DFT results

Q: What does r2SCAN give for Pd4Au3In (I4/mmm)?
A: The bulk resistivity at room temperature is 5.0 micro-ohm cm.

Q: What does r2SCAN give for TlCuCd2Sb2Se6 (I-42m)?
A: The density ρ is 5.87 g/cm^3, the E_compound − E_competing phases is 7 meV atom⁻¹ and the cohesive energy per atom is 2.83 eV/atom.

Q: What does r2SCAN give for a (331) slab of TlTaO3 (Fd-3m) (remark: perhaps lowered by a distortion)?
A: The specific surface energy is 0.90 J/m^2.

Task: estimate the r2SCAN+rVV10 result for the (110) surface of ZnIr2Se4 (Fd-3m) (remark: may be polar).
Answer: specific surface energy 1.20 J/m^2

Q: What does HSE06 give for Hf3O3N2 (R-3m)?
A: The formation energy is -2.63 eV/atom.

Task: estimate the r2SCAN with the gap of HSE06, with independent particles result for NaAgSnS3 (Cc).
Answer: Im(ñ) of the film at 193 nm 1.16 and film RI at 193 nm 2.29

Task: estimate the r2SCAN result for Mg2MnAu3Sb3 (P21/c).
Answer: maximum local magnetic moment 4.33 Bohr magnetons, magnetization 0.00 T, abs(P(EF)) 0.00 % and energy of the lowest non-ferromagnetic order relative to the ferromagnetic state -12 meV per magnetic atom

Task: estimate the r2SCAN result for OsSe2 (Pa-3).
Answer: V/N 17.8 A^3/atom
Experiment gives it a volume of 17.52 Å³/atom (diffraction).

Task: estimate the r2SCAN+rVV10 result for Y4SbTe3 (Pm-3m).
Answer: density ρ 6.14 g/cm^3, E_compound − E_competing phases 14 meV atom⁻¹, cohesive energy per atom 4.98 eV/atom and DOS at the Fermi level 0.48 per eV per atom

Q: What does r2SCAN give for a (001) slab of TbReCo (Imma)?
A: The WF is 3.38 eV.

Task: estimate the r2SCAN result for a (10-11) slab of Gd2Ir3Zn (R-3m).
Answer: specific surface energy 1.76 J/m^2

Task: estimate the r2SCAN result for Ti3Ir2ZnO (Fd-3m).
Answer: density ρ 10.81 g/cm^3, E_compound − E_competing phases 35 meV atom⁻¹, cohesive energy per atom 5.99 eV/atom and DOS at the Fermi level 0.57 per eV per atom

Task: estimate the r2SCAN+rVV10 result for PbBi4Sb4Se (I4).
Answer: bulk modulus B 41 GPa

Q: What does r2SCAN give for ScGeTe (P4/nmm)?
A: The bulk modulus B is 66 GPa.

Q: What does r2SCAN give for a (11-20) slab of Pb3As4O9 (R3m)?
A: The specific surface energy is 0.46 J/m^2.

Q: What does Boltzmann equation in the hybrid HSE06 give for KNiO2 (C2/m) (temperature: 300) (remark: without scattering by spins)?
A: The Tr(κph)/3 at 300 K at the HSE06 level is 5.92 W m-1 K-1, the lowest directional lattice thermal conductivity at 300 K from the Boltzmann transport equation with HSE06 is 1.45 W m-1 K-1 and the κL,max/κL,min at 300 K (HSE06, BTE) is 9.41.